DFT results

Formula, Symmetry, Method, Equilibrium volume V0 within the random phase approximation (RPA) [Å³/atom], experiment
Fe4AlGe, P3m1, the RPA on the volume (on r²SCAN's orbitals), 12.44, -
YMoO3, Pnma, the RPA on the volume (on r²SCAN's orbitals), 12.17, -
PbTe2, I4/mcm, the RPA on the volume (on r²SCAN's orbitals), 32.82, -
La2PbH2, I4/mmm, the RPA on the volume (on r²SCAN's orbitals), 20.31, -
Hf3BN2, Immm, the RPA on the volume (on r²SCAN's orbitals), 12.22, -
HfCuGe, I4/mmm, the RPA on the volume (on r²SCAN's orbitals), 15.77, -
Th3Pd2Si4, C2/m, the RPA on the volume (on r²SCAN's orbitals), 20.75, -
Mg4O3(OH)2, P-3m1, the RPA on the volume (on r²SCAN's orbitals), 8.62, -
C11b molybdenum digermanide, -, the RPA on the volume (on r²SCAN's orbitals), 14.92, MoGe2 (Pnma): volume 15.65 Å³/atom (diffraction)
Zr3Ni4Sb4, I-42m, the RPA on the volume (on r²SCAN's orbitals), 20.02, -
VMo2O6, P42/mnm, the RPA on the volume (on r²SCAN's orbitals), 10.90, -
Li2PbGeS4, I-42m, the RPA on the volume (on r²SCAN's orbitals), 20.40, -
Ga2SnTe, I-42d, the RPA on the volume (on r²SCAN's orbitals), 29.54, -
Bi3Sb2Te2, C2/m, the RPA on the volume (on r²SCAN's orbitals), 34.18, -
TlMgPO4·6H2O, Pmn21, the RPA on the volume (on r²SCAN's orbitals), 9.34, -
monoclinic sodium yttrium chloride, -, the RPA on the volume (on r²SCAN's orbitals), 24.32, "volume 25.23 Å³/atom (293 K, diffraction)"